DFT results

Compound; Symmetry; Case; Method; Remark; Volume [Å³ per atom]; experiment
Nb2V2Au3; P3m1, #156; -; PET-OMat-S (machine-learned potential); not the ground state; 17.3; -
C40 CrSi2; P6_222, #180; -2% biaxial strain in the (0001) plane; DFT (PBEsol); -; 11.2; unstrained CrSi2 (P6422): volume 12.02 Å³/atom (diffraction)
ScInN2; Pmmn, #59; at 2 GPa; DFT (r2SCAN); -; 12.0; -
Ba4Sr6PdPt; C2/m, #12; -; HISS; -; 52.2; -
CoCr2SnO6; R3; -; hybrid DFT (HSE06); -; 10.4; -
NaYSeTe; I2_12_12_1, #24; -0.8% biaxial strain in the (001) plane; PET-MAD-S 1.6 (machine-learned potential); -; 33.2; -
TaAlRu3; Cmcm, #63; -; OFR2; -; 14.3; -
CN; Pnnm, #58; +0.5% uniaxial strain along [010]; DFT (r2SCAN); -; 6.2; -
BI3; P6_3/m, #176; at 6 GPa; vdW-DF-C09; -; 27.9; BI3 (P63/m) at ambient pressure: volume 38.48 Å³/atom (diffraction)
Sc3RhAl3Si2; P-62m, #189; -; DFT (r2SCAN); -; 17.0; -
MgZn2Se3; Pmn2_1, #31; -; DFT (r2SCAN); -; 23.9; -
ZrTaAl4; F-43m, #216; -; BEEF-vdW; -; 16.7; -
alpha-CF4; C2/c, #15; at 4 GPa; HSE06+D3; doubtful: the pseudopotential, basis or grid may have caused an error; 10.5; CF4 (C2/c) at ambient pressure: volume 13.32 Å³/atom (diffraction)
Zr2ZnIn; I4/mmm, #139; -; DFT-LDA; -; 19.0; -
Ca2SeF2; Fmmm, #69; -; WC; -; 17.1; -
Cs2SbF5; Cmcm; -; PET-MAD-S 1.6 (machine-learned potential); -; 21.2; -
ZnSnP2; P-4m2, #115; at 8 GPa; DFT (r2SCAN); -; 20.6; -
Zr4AgAl3; Pmmm; -; hybrid DFT (HSE06); -; 19.4; -
BaCu4As2; Cmmm, #65; +2.4% biaxial strain in the (100) plane; PET-OMAD-S (machine-learned potential); -; 18.5; unstrained BaCu4As2 (R-3m): volume 18.09 Å³/atom (diffraction)
Hf2PbC; P6_3/mmc, #194; -; PET-MAD-S 1.6 (machine-learned potential); -; 17.9; -
SrW2O6; C2/m, #12; -1.5% biaxial strain in the (001) plane; BLYP; -; 14.7; -
MgZn3O4; Cmmm; -; DFT (PBEsol); -; 9.7; -
TaAuAg; P4/nmm, #129; -; DFT (PBEsol); -; 17.0; -
Cd3AsClI2; Pm, #6; -; HSE12s; -; 36.1; -
ScAlN2; C2/m; +2% uniaxial strain along [100]; DFT (r2SCAN); -; 10.1; -
BaCu3B2; P6/mmm, #191; -; DFT (r2SCAN); -; 13.4; -
Ti2Pt2GeC; R3m; -; DFT (PBEsol); -; 15.7; -
Zn2Cd3S3Se2; R3m, #160; -; DFT (r2SCAN); -; 24.3; -
Cd2STe; R-3m, #166; at 2 GPa; r2SCAN+rVV10; -; 23.1; -
La2GaTe; P4/mmm, #123; -; DFT-LDA; -; 30.5; -
Cu3Au3Ga2; Fmmm; -; DFT (PBEsol); -; 14.5; -
HfNb3C2P2; P3m1, #156; -; DFT (r2SCAN); -; 14.0; -